First-principles data

C40 MoSi2 was studied in AM05, where its cell volume per atom equals 13.1 Å^3/atom. As measured, MoSi2 (I4/mmm) has a volume of 13.42 Å³/atom (diffraction). CdZn2S2Se (I-4m2) was studied in DFT (LDA), where its calculated smallest direct gap equals 1.457 eV. Within DFT-HSE06, Rh2Cu3 (R-3m) is found to have an elastic modulus C33 of 284.8 GPa, an elastic modulus C44 of 61.96 GPa, a Poisson's ratio (Voigt–Reuss–Hill average) of 0.301, a longitudinal wave velocity of the polycrystalline aggregate of 5.282 km s⁻¹, a transverse wave speed cT in a polycrystalline solid of 2.816 km s⁻¹ and a Debye temperature derived from elastic moduli of 401.0 K. TiPdAu (I4mm) ((110)-plane biaxial strain: -0.5%) was studied in DFT-r2SCAN (remark: without LO-TO splitting), where its highest Γ-point phonon frequency equals 218 cm^-1. Within PET-MAD-S 1.6 (machine-learned potential), cotunnite-type CaCl2 (Pnma) is found to have a cell volume per atom of 23.1 Å^3/atom. In the lab, CaCl2 (Pnnm) shows a volume of 28.09 Å³/atom (diffraction). Within DFT-HSE06, LiCd2GaS4 (I-42m) ((001)-plane biaxial strain: +1.5%) is found to have a calculated electronic band gap of 3.07 eV. Within DFT (LDA), CsAlH4 (F-43m) is found to have a bulk modulus B of 12 GPa. HfSe2 (R-3m) (at 0.5 GPa) was studied in PET-OMat-S+D3(BJ) (machine-learned potential), where its average lattice thermal conductivity at room temperature equals 7.010 W m⁻¹ K⁻¹, its phonon thermal conductivity perpendicular to the c-axis at room temperature equals 9.423 W m⁻¹ K⁻¹, its lattice thermal conductivity κL along c at room temperature equals 2.184 W m⁻¹ K⁻¹ and its κl,avg (300 K, no isotope scattering) equals 7.077 W m⁻¹ K⁻¹.